| compound | space group | system | experiment | method | remark | result |
|---|---|---|---|---|---|---|
| Sn2SSe | Amm2 | at 1 GPa | - | PBE0@PBE | - | calculated band gap Eg 1.29 eV |
| SnMgO2 | - | sheet | - | DFT (LDA) | doubtful: it relaxed to a cell whose proportions differ from the given one's by over 8% | effective mass of electrons 0.73 mₑ |
| STaTe | R3m | - | - | DFT (LDA) | - | calculated band gap Eg 0.00 eV |
| Mg2Pd3O8 | P63mc | - | - | r2SCAN+rVV10 | doubtful: the k-points may have missed a band edge, or a crossing of bands | effective mass of electrons 1.30 mₑ |
| TaGe2Sb | R3m | - | - | DFT-r2SCAN | - | electronic density of states near the Fermi level (within about 0.2 eV) 0.534 states/eV per atom; avg. Fermi velocity vF 3.647 10⁵ m/s |
| CuNi2Sn | R3m | +2% (0001) biaxial strain | unstrained CuNi2Sn (Fm-3m): volume = 13.05 Å³/atom (diffraction) | SevenNet-0 (machine-learned potential) | - | cell volume per atom 13.6 Å^3/atom |
| AlIn3O6 | R3 | -0.8% (0001) biaxial strain | - | DFT-PBE | - | cell volume per atom 11.9 Å^3/atom |
| CoNiO4 | - | sheet | - | rVV10+U | - | max. atomic spin moment ms 1.186 Bohr magnetons |
| Ba2O6SnTi | P4/mmm | +2% (001) biaxial strain | - | DFT-PBEsol | - | cell volume per atom 13.7 Å^3/atom |
| IrTaTe4 | - | two-dimensional (2D) nanosheet | - | DFT-PBE | - | calculated band gap Eg 0.00 eV |
| 2H-LiNbS2 | P63/mmc | -3.6% uniaxial strain along [11-20] | - | GW (G₀W₀@PBE) | - | calculated band gap Eg 1.10 eV |
| Al2As3Ga | P3m1 | +0.8% axial strain in the [1-100] direction | - | DFT (LDA) | - | effective mass of electrons 0.08 mₑ |